{"compound": "monoclinic Ti2SnPtS8", "space_group": "P2/m", "system": "under biaxial strain of +0.5% in the (001) plane", "method": "r²SCAN+D3(BJ)", "unit-cell edge length a [Å]": 6.091, "b lattice parameter [Å]": 3.525, "unit-cell parameter c [Å]": 11.35, "mass per unit volume [g/cm³]": 4.539, "average nearest-neighbour interatomic distance [Å]": 2.437, "shortest bond length from Sn to its first coordination sphere [Å]": 2.516}
{"compound": "tetragonal Ti4WMn5", "space_group": "P4/mmm", "method": "DFT (PBEsol)", "unit-cell edge length a [Å]": 2.945, "unit-cell parameter c [Å]": 14.75, "mass per unit volume [g/cm³]": 8.435, "average nearest-neighbour interatomic distance [Å]": 2.541}
{"compound": "MoTlOCl4", "space_group": "C2", "system": "+2% uniaxial strain along [001]", "method": "r²SCAN+rVV10", "unit-cell edge length a [Å]": 11.76, "b lattice parameter [Å]": 4.003, "unit-cell parameter c [Å]": 7.489, "mass per unit volume [g/cm³]": 4.606, "average nearest-neighbour interatomic distance [Å]": 2.293, "shortest bond length from O to its first coordination sphere [Å]": 1.697}
{"compound": "monoclinic C4MnNS5", "space_group": "C2/c", "system": "P = 1 GPa", "method": "rVV10", "unit-cell edge length a [Å]": 12.50, "b lattice parameter [Å]": 6.883, "unit-cell parameter c [Å]": 10.76, "mass per unit volume [g/cm³]": 2.060, "average nearest-neighbour interatomic distance [Å]": 1.565, "shortest bond length from Mn to its first coordination sphere [Å]": 1.704}
{"compound": "rhombohedral Rb2K2CdBi2", "space_group": "R-3m", "method": "r2SCAN meta-GGA", "unit-cell edge length a [Å]": 6.308, "unit-cell parameter c [Å]": 30.10, "mass per unit volume [g/cm³]": 3.744, "average nearest-neighbour interatomic distance [Å]": 3.284}
{"compound": "tetragonal ZrNi2In5", "space_group": "I4/mmm", "system": "under biaxial strain of +1% in the (001) plane", "method": "r2SCAN meta-GGA", "unit-cell edge length a [Å]": 4.385, "unit-cell parameter c [Å]": 15.75, "mass per unit volume [g/cm³]": 8.582, "average nearest-neighbour interatomic distance [Å]": 2.740, "shortest bond length from In to its first coordination sphere [Å]": 2.620, "maximum distance from In to its first-shell neighbors [Å]": 3.212}
{"compound": "Co3Ge2", "space_group": "R-3m", "method": "DFT (PBEsol)", "unit-cell edge length a [Å]": 4.937, "unit-cell parameter c [Å]": 17.61, "mass per unit volume [g/cm³]": 8.630, "average nearest-neighbour interatomic distance [Å]": 2.381}
{"compound": "La2YAlO6", "space_group": "R-3", "method": "r2SCAN meta-GGA", "unit-cell edge length a [Å]": 5.755, "unit-cell parameter c [Å]": 13.64, "mass per unit volume [g/cm³]": 6.236, "average nearest-neighbour interatomic distance [Å]": 2.050}
{"compound": "V2NiRh", "space_group": "Cmcm", "system": "+1% uniaxial strain along [100]", "method": "r2SCAN meta-GGA", "unit-cell edge length a [Å]": 5.894, "b lattice parameter [Å]": 6.437, "unit-cell parameter c [Å]": 5.343, "mass per unit volume [g/cm³]": 8.633, "average nearest-neighbour interatomic distance [Å]": 2.474, "shortest bond length from V to its first coordination sphere [Å]": 2.371}
{"compound": "orthorhombic Ba2MnSe4", "space_group": "Fmmm", "system": "-1% [100] uniaxial strain", "method": "r2SCAN meta-GGA", "remark": "not the ground state", "unit-cell edge length a [Å]": 6.986, "b lattice parameter [Å]": 6.990, "unit-cell parameter c [Å]": 16.27, "mass per unit volume [g/cm³]": 5.399, "average nearest-neighbour interatomic distance [Å]": 2.723, "shortest bond length from Mn to its first coordination sphere [Å]": 2.456}
{"compound": "β-brass (CuZn)", "space_group": "Pm-3m", "method": "DFT (PBEsol)", "unit-cell edge length a [Å]": 2.913, "mass per unit volume [g/cm³]": 8.659, "average nearest-neighbour interatomic distance [Å]": 2.523, "shortest bond length from Cu to its first coordination sphere [Å]": 2.523, "maximum distance from Cu to its first-shell neighbors [Å]": 2.523, "lab value": "a = 2.95 Å (β' (β-brass), CsCl type, 298 K), density 8.32 g/cm³ (zhanghengite, calculated from X-ray cell)"}
{"compound": "CoIn2", "space_group": "Fddd", "method": "r2SCAN meta-GGA", "unit-cell edge length a [Å]": 5.160, "b lattice parameter [Å]": 9.486, "unit-cell parameter c [Å]": 17.68, "mass per unit volume [g/cm³]": 8.859, "average nearest-neighbour interatomic distance [Å]": 2.656, "shortest bond length from Co to its first coordination sphere [Å]": 2.653, "lab value": "a = 5.3, b = 9.405, c = 17.858 Å (295 K, X-ray diffraction, on the paper's own axes), density 8.68 g/cm³ (CuMg2 type)"}
{"compound": "trigonal MgCu2Zn3O6", "space_group": "P31m", "method": "r2SCAN meta-GGA", "unit-cell edge length a [Å]": 5.537, "unit-cell parameter c [Å]": 5.290, "mass per unit volume [g/cm³]": 5.244, "average nearest-neighbour interatomic distance [Å]": 1.953}
{"compound": "SeTe", "space_group": "C2/m", "method": "r²SCAN+D3(BJ)", "unit-cell edge length a [Å]": 5.960, "b lattice parameter [Å]": 8.821, "unit-cell parameter c [Å]": 4.872, "mass per unit volume [g/cm³]": 5.649, "average nearest-neighbour interatomic distance [Å]": 2.586, "angle β between the conventional lattice vectors a and c [degrees]": 108.5}
{"compound": "tetragonal carbon disulphide", "space_group": "P42/mnm", "system": "P = 2 GPa", "method": "HSE06+D3", "unit-cell edge length a [Å]": 4.950, "unit-cell parameter c [Å]": 5.734, "mass per unit volume [g/cm³]": 1.799, "average nearest-neighbour interatomic distance [Å]": 1.538, "shortest distance between carbon and a neighbouring atom [Å]": 1.538, "lab value": "CS2 (phase not stated) at ambient pressure: density 1.5539 g/cm³ (157.5 K)"}
{"compound": "hexagonal Mn2MoN", "space_group": "P-6m2", "method": "DFT (PBEsol)", "unit-cell edge length a [Å]": 2.657, "unit-cell parameter c [Å]": 6.735, "mass per unit volume [g/cm³]": 8.863, "average nearest-neighbour interatomic distance [Å]": 2.128, "shortest distance between molybdenum and a neighbouring atom [Å]": 2.644}
{"compound": "monoclinic silver(I) carbonate", "system": "-1.5% [100] uniaxial strain", "method": "r2SCAN meta-GGA", "unit-cell edge length a [Å]": 3.125, "b lattice parameter [Å]": 9.662, "unit-cell parameter c [Å]": 4.939, "mass per unit volume [g/cm³]": 6.152, "average nearest-neighbour interatomic distance [Å]": 1.600, "shortest bond length from C to its first coordination sphere [Å]": 1.288, "lab value": "Ag2CO3 (P21/m): a = 4.852, b = 9.549, c = 3.254 Å (295 K, synchrotron X-ray powder diffraction, on the paper's own axes); unstrained Ag2CO3 (monoclinic, P21/m): density 6.077 g/cm³ (293 K)"}
{"compound": "monoclinic RhMnNi2Se8", "space_group": "C2/m", "system": "P = 4 GPa", "method": "r²SCAN+rVV10", "remark": "not the ground state", "unit-cell edge length a [Å]": 12.35, "b lattice parameter [Å]": 7.092, "unit-cell parameter c [Å]": 4.912, "mass per unit volume [g/cm³]": 7.000, "average nearest-neighbour interatomic distance [Å]": 2.391, "shortest bond length from Rh to its first coordination sphere [Å]": 2.438}
{"compound": "RuWO5", "space_group": "Amm2", "system": "+0.75% biaxial strain in the (100) plane", "method": "r2SCAN meta-GGA", "unit-cell edge length a [Å]": 3.733, "b lattice parameter [Å]": 3.949, "unit-cell parameter c [Å]": 12.45, "mass per unit volume [g/cm³]": 6.604, "average nearest-neighbour interatomic distance [Å]": 1.888, "shortest bond length from Ru to its first coordination sphere [Å]": 1.867}
{"compound": "triclinic C20H10N2", "space_group": "P-1", "system": "P = 4 GPa", "method": "r²SCAN+D3(BJ)", "unit-cell edge length a [Å]": 3.497, "b lattice parameter [Å]": 11.96, "unit-cell parameter c [Å]": 12.94, "mass per unit volume [g/cm³]": 1.716, "average nearest-neighbour interatomic distance [Å]": 1.168, "shortest bond length from C to its first coordination sphere [Å]": 1.076, "lab value": "C20H10N2 (P-1): a = 3.79, b = 12.861, c = 13.503 Å (100 K, X-ray diffraction, on the paper's own axes)"}
{"compound": "cubic Hf4B3C", "space_group": "Pm-3m", "method": "r2SCAN meta-GGA", "unit-cell edge length a [Å]": 4.771, "mass per unit volume [g/cm³]": 11.59, "average nearest-neighbour interatomic distance [Å]": 2.386}
{"compound": "NbS", "space_group": "P-6m2", "system": "+1.5% uniaxial strain along [1-100]", "method": "r2SCAN meta-GGA", "unit-cell edge length a [Å]": 3.335, "unit-cell parameter c [Å]": 3.302, "mass per unit volume [g/cm³]": 6.590, "average nearest-neighbour interatomic distance [Å]": 2.526, "shortest bond length from S to its first coordination sphere [Å]": 2.526, "maximum distance from S to its first-shell neighbors [Å]": 2.535, "lab value": "unstrained NbS (WC type, P-6m2): a = 3.32, c = 3.23 Å (S-poor, in equilibrium with Nb, X-ray powder diffraction)"}
{"compound": "tetragonal KAgMnF4", "space_group": "P4/mmm", "method": "PBE+U", "unit-cell edge length a [Å]": 4.219, "unit-cell parameter c [Å]": 12.88}
{"compound": "rhombohedral cadmium metagermanate", "space_group": "R-3c", "method": "DFT (PBEsol)", "unit-cell edge length a [Å]": 5.279, "unit-cell parameter c [Å]": 12.93, "mass per unit volume [g/cm³]": 7.440, "average nearest-neighbour interatomic distance [Å]": 1.974, "shortest bond length from Ge to its first coordination sphere [Å]": 1.921, "maximum distance from Ge to its first-shell neighbors [Å]": 1.921, "lab value": "CdGeO3 (diopside type, C2/c): density 5.7 g/cm³ (direct density measurement)"}
{"compound": "InSe", "space_group": "C2/m", "system": "-0.5% biaxial strain in the (100) plane", "method": "HSE06+D3", "unit-cell edge length a [Å]": 11.55, "b lattice parameter [Å]": 4.053, "unit-cell parameter c [Å]": 5.083, "mass per unit volume [g/cm³]": 5.750, "average nearest-neighbour interatomic distance [Å]": 2.661, "shortest bond length from Se to its first coordination sphere [Å]": 2.661, "lab value": "unstrained InSe (phase not stated): density 5.55 g/cm³"}
{"compound": "hexagonal Pt2In", "space_group": "P63/mmc", "method": "r2SCAN meta-GGA", "unit-cell edge length a [Å]": 4.548, "unit-cell parameter c [Å]": 5.664, "mass per unit volume [g/cm³]": 16.53, "average nearest-neighbour interatomic distance [Å]": 2.695, "shortest bond length from In to its first coordination sphere [Å]": 2.626, "maximum distance from In to its first-shell neighbors [Å]": 2.983}
{"compound": "Ta5Ag3", "space_group": "C2/m", "method": "r2SCAN meta-GGA", "unit-cell edge length a [Å]": 10.16, "b lattice parameter [Å]": 4.704, "unit-cell parameter c [Å]": 6.451, "mass per unit volume [g/cm³]": 14.35, "average nearest-neighbour interatomic distance [Å]": 2.697, "angle β between the conventional lattice vectors a and c [degrees]": 112.8}
{"compound": "C15 YCo2", "system": "under biaxial strain of +0.8% in the (111) plane", "method": "DFT (PBEsol)", "unit-cell edge length a [Å]": 7.060, "mass per unit volume [g/cm³]": 7.808, "average nearest-neighbour interatomic distance [Å]": 2.621, "shortest bond length from Co to its first coordination sphere [Å]": 2.482, "maximum distance from Co to its first-shell neighbors [Å]": 2.510, "lattice strain Δd/d_0 of the (111) planes [%]": -0.871, "lab value": "unstrained YCo2 (Laves phase, Fd-3m): a = 7.216 Å (X-ray powder diffraction)"}
{"compound": "tetragonal W3Mo3Pt2", "space_group": "P-4m2", "system": "under biaxial strain of -2.4% in the (001) plane", "method": "r2SCAN meta-GGA", "unit-cell edge length a [Å]": 3.874, "unit-cell parameter c [Å]": 8.165, "mass per unit volume [g/cm³]": 16.66, "average nearest-neighbour interatomic distance [Å]": 2.739, "shortest bond length from Mo to its first coordination sphere [Å]": 2.739, "maximum distance from Mo to its first-shell neighbors [Å]": 2.816}
{"compound": "fcc argon", "space_group": "Fm-3m", "system": "P = 1.5 GPa", "method": "HSE06+D3", "unit-cell edge length a [Å]": 5.059, "mass per unit volume [g/cm³]": 2.049, "average nearest-neighbour interatomic distance [Å]": 3.577, "shortest bond length from Ar to its first coordination sphere [Å]": 3.577, "maximum distance from Ar to its first-shell neighbors [Å]": 3.577, "volume change [%]": -23.87, "lab value": "Ar (fcc, Fm-3m) at ambient pressure: a = 5.31 Å; Ar (solid, Fm-3m) at ambient pressure: density 1.67 g/cm³"}
{"compound": "monoclinic C2H6Hg", "space_group": "P21/c", "system": "P = 2 GPa", "method": "r²SCAN+D3(BJ)", "unit-cell edge length a [Å]": 3.664, "b lattice parameter [Å]": 7.707, "unit-cell parameter c [Å]": 6.690, "mass per unit volume [g/cm³]": 4.635, "average nearest-neighbour interatomic distance [Å]": 1.200, "shortest bond length from Hg to its first coordination sphere [Å]": 2.098}
{"compound": "tetragonal MgCd4O5", "space_group": "I4/m", "method": "HSE06 hybrid DFT", "unit-cell edge length a [Å]": 7.335, "unit-cell parameter c [Å]": 4.635, "mass per unit volume [g/cm³]": 7.377, "average nearest-neighbour interatomic distance [Å]": 2.227, "shortest bond length from Mg to its first coordination sphere [Å]": 2.155, "maximum distance from Mg to its first-shell neighbors [Å]": 2.318}